Crystal, Symmetry, Case, measured, Functional, Remark, Result
K2SrCdNiS4, Cm, -, -, BEEF-vdW, -, theoretical bandgap 0.00 eV
AuK5O2S, No. 123, -, -, DFT-PBEsol, -, bulk modulus B0 28 GPa
Sn4CoFe, No. 97, -, -, DFT-PBEsol, -, density of states within about 0.4 eV of the Fermi energy 0.774 states/eV per atom; spin polarisation of the electronic states near the Fermi level -29.89 %; maximum local spin moment 1.266 μB
BiCo, No. 194, -, -, DFT-PBEsol, -, volume per atom 18.0 Å³ per atom
CuAuZr2, No. 123, -, -, DFT-PBEsol, -, volume per atom 18.1 Å³ per atom
HfNb2Ru3, P4/mmm, -, -, BEEF-vdW, -, E_f -0.39 eV/atom
Zn3Hg2MgS6, No. 156, at 1 GPa, -, hybrid DFT (HSE06), -, theoretical smallest direct gap 1.878 eV
GaSbTeO6, No. 149, -, -, DFT (LDA), doubtful: it relaxed to a cell whose proportions differ from the given one's by over 8%, Debye temperature ΘD from the average sound velocity 310.5 K
TiZrHfTeS5, No. 1, -, -, DFT (r2SCAN), -, theoretical smallest direct gap 0.951 eV
Mg3NP, No. 221, -, -, DFT (LDA), -, volume per atom 14.3 Å³ per atom
wurtzite BP, -, +1% biaxial strain in the (10-10) plane, "BP (F-43m): smallest direct gap = 4.25 eV (film, photo- and electroreflectance)", hybrid DFT (HSE06), -, theoretical smallest direct gap 3.585 eV
KNaCd2Bi2, P4mm, -, -, HISS+SOC, -, volume per atom 32.2 Å³ per atom